γ′-TaCo3 (311) surface, 6.5 Å thick
functional: r2SCAN meta-GGA
net magnetic moment μ: 0.68 μB per atom

DyNiIn2 in Cmcm, (010) surface, 10.2 Å film
functional: PBEsol+SOC
net magnetic moment μ: 1.15 μB per atom

MnPtCuAl in F-43m
functional: r2SCAN meta-GGA
net magnetic moment μ: 1.02 μB per atom

Fe5Co in P2/m
functional: PBEsol+SOC
net magnetic moment μ: 2.32 μB per atom

Co3Cu4 in R3
functional: r2SCAN meta-GGA
net magnetic moment μ: 0.76 μB per atom

NbFeGe (010) surface in Pnma, 9.5 Å thick
functional: HSE12s
net magnetic moment μ: 0.91 μB per atom

perovskite YVO3 in Pnma
functional: GGA-PBEsol
net magnetic moment μ: 0.40 μB per atom

Ti6CuTe2, slab cut parallel to the (10-10) plane, about 12 Å thick, orientation given in the ordered crystal's axes, with zirconium in place of the outermost titanium
functional: r2SCAN meta-GGA
net magnetic moment μ: 0.27 μB per atom

Ru3PtGeSi3, slab cut parallel to the (110) plane, thickness of about 11 Å, with substitution of the outermost Si by V
functional: EV93
net magnetic moment μ: 0.06 μB per atom

CeAl2Ge2 in P-3m1
functional: BEEF-vdW
net magnetic moment μ: 0.22 μB per atom

Mo3MnAl2C2 in P3m1
functional: HISS
net magnetic moment μ: 0.33 μB per atom

CrFeCoGa in F-43m
functional: GGA-PBEsol
net magnetic moment μ: 0.50 μB per atom
measured: saturation moment per atom = 0.5175 μB (cubic quaternary Heusler, LiMgPdSn type, 8 K, magnetisation isotherm)

K4CoP2 in R-3m
functional: GGA-PBEsol
net magnetic moment μ: 0.29 μB per atom

Co3PdNi2 (11-20) surface in P-6m2, 3.8 Å thick
functional: HSE06 hybrid DFT
net magnetic moment μ: 1.41 μB per atom

Co2PdNi (11-20) surface in P-6m2, 3.8 Å thick
functional: r2SCAN meta-GGA
net magnetic moment μ: 1.35 μB per atom

Ba6RuOsN6O in R3
functional: HSE06 hybrid DFT
net magnetic moment μ: 0.13 μB per atom